Simulation summary

DFT-r2SCAN predicts that 9R Li [R-3m] has a density of 0.55 g/cm³, an energy above competing phases of 0 meV/atom, a cohesive energy of 1.58 eV/atom and a states at Fermi level of 0.46 per eV per atom. Measurements on Li (Im-3m) find a cohesive energy of 1.65 eV per atom (0 K). Measurements on Li (bcc, Im-3m) find a density of 0.53 g/cm³ (298 K).
DFT-r2SCAN predicts that KLiSn intermetallic [I4/mmm, no. 139] has a density of 2.78 g/cm³, an energy above competing phases of 10 meV/atom, a cohesive energy of 2.24 eV/atom and a states at Fermi level of 0.22 per eV per atom.
isotropic Eliashberg theory in r2SCAN gives scandium hafnium nitride (ScHf2N3) [P-3m1, no. 164] a superconducting temperature by isotropic Eliashberg theory in r2SCAN of 4.1 K.
DFT-r2SCAN gives tantalum niobium boride (TaNb2B2) [P4/mbm, no. 127] a magnetic moment of 0.00 μB/atom.
DFT-r2SCAN predicts that a (11-21) slab of Ba3CaGa3 intermetallic [P63/mmc, no. 194] (remark: perhaps lowered by a distortion) has a surface energy of 0.59 J/m2.
DFT-r2SCAN gives Y2PS [R-3m] a phonon-limited resistivity at 300 K along the best direction in r2SCAN, with any correction for spin-orbit coupling of 14.39 μΩ cm.
DFT-r2SCAN predicts that Mo2Be intermetallic [I4/mcm, no. 140] has a bulk modulus of 241 GPa.
DFT-r2SCAN predicts that SnBeAsP [Cc, no. 9] has a lattice thermal conductivity in its best direction at 300 K by the Boltzmann equation in r2SCAN of 29.37 W/(m K) and a rise in the lattice thermal conductivity in r2SCAN at 300 K with one isotope of each element of 6.6 %.
r2SCAN+rVV10 predicts that CaNi5 intermetallic [P6/mmm, no. 191] has a formation energy of -0.06 eV/atom.
rev-vdW-DF2 predicts that WRu4Ga3 intermetallic [R-3m, no. 166] has a volume of 14.0 Å³/atom.
DFT-r2SCAN gives B2 ScAg [Pm-3m] a shear modulus of 34 GPa and a Young's modulus of 91 GPa.
DFT-r2SCAN predicts that monoclinic perovskite bismuth manganite [C2/c, no. 15] has a largest atomic moment of 3.81 μB, a magnetisation of 0.76 T and a lead of parallel spins over the best other order of 55 meV per magnetic atom. Measurements on BiMnO3 (C2/c) find a saturation moment per atom of 0.72 μB (monoclinic distorted perovskite, ceramic, 5 K, magnetometry). Measurements on BiMnO3 (monoclinic perovskite, C2) find an ordered moment of 3.2 μB (for Mn, 20 K, neutron powder diffraction).